DFT results

ScMn2Ga5 [I4/mmm]
functional: r²SCAN+rVV10
shear modulus: 67 GPa
Young's modulus: 160 GPa

CaCu4Ag [Cmmm]
functional: r²SCAN
shear modulus: 39 GPa
Young's modulus: 104 GPa

ZnGa2SnN4 [I-42m]
functional: r²SCAN
shear modulus: 88 GPa
Young's modulus: 226 GPa

TeS4O14 [P2_1/c]
functional: r²SCAN+rVV10
shear modulus: 16 GPa
Young's modulus: 38 GPa

ordered MgTe0.25Se0.75 [R-3m]
functional: r²SCAN+rVV10
shear modulus: 44 GPa
Young's modulus: 106 GPa

Sr2Zn5Ga3 [P-4m2]
functional: r²SCAN
shear modulus: 29 GPa
Young's modulus: 74 GPa

Ta4AlC3 MAX phase
functional: PBEsol
shear modulus: 159 GPa
Young's modulus: 394 GPa
experiment: shear modulus 132 GPa, Young's modulus 324 GPa (β, 413 MAX phase)

La9Al3N2 [P4/mmm]
functional: r²SCAN
shear modulus: 36 GPa
Young's modulus: 88 GPa

Sr16HgCo7Te8O48 [P-1]
functional: r²SCAN+U
shear modulus: 55 GPa
Young's modulus: 145 GPa

Mn16Rh15AuSi16 [Cm]
functional: r²SCAN
shear modulus: 75 GPa
Young's modulus: 195 GPa

perovskite ThTaN3
functional: r²SCAN+rVV10
shear modulus: 154 GPa
Young's modulus: 386 GPa

K2Zn3Se4 [Ibam]
functional: r²SCAN
shear modulus: 12 GPa
Young's modulus: 31 GPa

La3Ga5SiO14 [P3]
functional: r²SCAN
shear modulus: 46 GPa
Young's modulus: 118 GPa

Sc6Se2S3 [C2/m]
functional: r²SCAN+rVV10
shear modulus: 46 GPa
Young's modulus: 117 GPa

Cu3Si [P6_3/mmc]
functional: r²SCAN
shear modulus: 64 GPa
Young's modulus: 169 GPa

Sc3PbB [Pm-3m]
functional: r²SCAN+rVV10
shear modulus: 74 GPa
Young's modulus: 172 GPa

VBe4 [I4/mmm]
functional: r²SCAN
shear modulus: 94 GPa
Young's modulus: 231 GPa

FePt4 [I4/m]
functional: r²SCAN
shear modulus: 76 GPa
Young's modulus: 208 GPa

HfTaV4 [F-43m]
functional: r²SCAN
shear modulus: 16 GPa
Young's modulus: 48 GPa

TlMoF4 [C2/c]
functional: r²SCAN+U
shear modulus: 16 GPa
Young's modulus: 41 GPa

CaPd3V4O12 [Im-3]
functional: r²SCAN
shear modulus: 104 GPa
Young's modulus: 271 GPa

PdSO3 [P2_1/m]
functional: r²SCAN+rVV10
shear modulus: 24 GPa
Young's modulus: 62 GPa

Zr2S [Pnnm]
functional: r²SCAN
shear modulus: 70 GPa
Young's modulus: 179 GPa

NdAu2Al2 [P4/nmm]
functional: r²SCAN
shear modulus: 44 GPa
Young's modulus: 116 GPa

SrPb2O3 [Pnma]
functional: r²SCAN
shear modulus: 13 GPa
Young's modulus: 33 GPa

Bi4Cu4Se9 [Pnma]
functional: r²SCAN+rVV10
shear modulus: 19 GPa
Young's modulus: 52 GPa

Pb2Pa2O7 [Cmmm]
functional: r²SCAN
shear modulus: 47 GPa
Young's modulus: 126 GPa

Zr5Ti7O24 [Pc]
functional: r²SCAN+rVV10
shear modulus: 78 GPa
Young's modulus: 206 GPa

Co2Al [P-3m1]
functional: r²SCAN
shear modulus: 108 GPa
Young's modulus: 269 GPa

CaZr7Ta8C16 [P-1]
functional: r²SCAN
shear modulus: 204 GPa
Young's modulus: 490 GPa

In2GeS [I-42d]
functional: r²SCAN+rVV10
shear modulus: 23 GPa
Young's modulus: 60 GPa

Cu24Al7Pb [Imm2]
functional: r²SCAN
shear modulus: 50 GPa
Young's modulus: 135 GPa